DFT results

Formula, Symmetry, System, Method, Bulk modulus [GPa], expt.
LaMg3, Fm-3m, -, DFT (r2SCAN), 39, -
F6PdSr, "R-3m, No. 166", -, DFT (r2SCAN), 65, -
B2 TiCo, Pm-3m, no spin, DFT (r2SCAN), 195, TiCo (Pm-3m): bulk modulus = 154 GPa
BHg2Sc6, "P-3m1, No. 164", -, DFT (r2SCAN), 73, -
NbVW2, "Immm, No. 71", -, DFT (r2SCAN), 248, -
Gd2IrTl2, "Pn-3m, No. 224", -, DFT (r2SCAN), 71, -
UO2(OH)2, P21/c, -, r²SCAN+rVV10, 26, -
B2HoOs2, "Fddd, No. 70", -, DFT-PBE, 202, -
GeTc2V, "Fm-3m, No. 225", -, DFT (r2SCAN), 265, -
C15 GdNi2, -, -, DFT (r2SCAN), 125, -
BeNi6V, "P4/mmm, No. 123", -, DFT (r2SCAN), 226, -
YZrS2, P4/mmm, -, DFT (r2SCAN), 116, -
Ir2RuZn, "P6_3/mmc, No. 194", NSP calculation, DFT-PBE, 261, -
CeYNi2P2, P-3m1, -, DFT (r2SCAN), 125, -
CoGe2Ir, "P2_1/m, No. 11", NSP calculation, DFT (r2SCAN), 168, -
L12 PbPd3, -, -, DFT (r2SCAN), 146, -
LaYOsIr3, R-3m, -, DFT (r2SCAN), 198, -
S3TaZr, "P6_322, No. 182", -, DFT (r2SCAN), 100, -
MgSn3, "Pm-3m, No. 221", -, DFT-PBE, 46, -
Au2BPd6, "P-3m1, No. 164", -, DFT (r2SCAN), 169, -
AlBe4S5, "I-4, No. 82", -, DFT (r2SCAN), 97, -
DyInPd2, "Fm-3m, No. 225", -, DFT-PBE, 104, -
B2O3, "Cc, No. 9", -, r²SCAN+rVV10, 57, "B2O3 (amorphous, glass): bulk modulus = 14.2 GPa (ultrasonic)"
AgLi2NbO4, "Pmn2_1, No. 31", -, DFT (r2SCAN), 66, -
As3Li7Pt2, "Imm2, No. 44", -, DFT (r2SCAN), 59, -
AuIn2Mg2, "Cmmm, No. 65", -, DFT-PBE, 46, -
Ir11W7Zn2, "Pmm2, No. 25", -, DFT-PBE, 301, -
Ag2PdTi6, "I4/mmm, No. 139", -, DFT (r2SCAN), 129, -
CuNbS2, "P-6m2, No. 187", -, DFT (r2SCAN), 109, -
B5MgY3, "R-3m, No. 166", -, DFT (r2SCAN), 107, -
SnTi3, "Pm-3n, No. 223", -, DFT-PBE, 113, -
CaGaGe, "P6_3/mmc, No. 194", -, DFT (r2SCAN), 55, -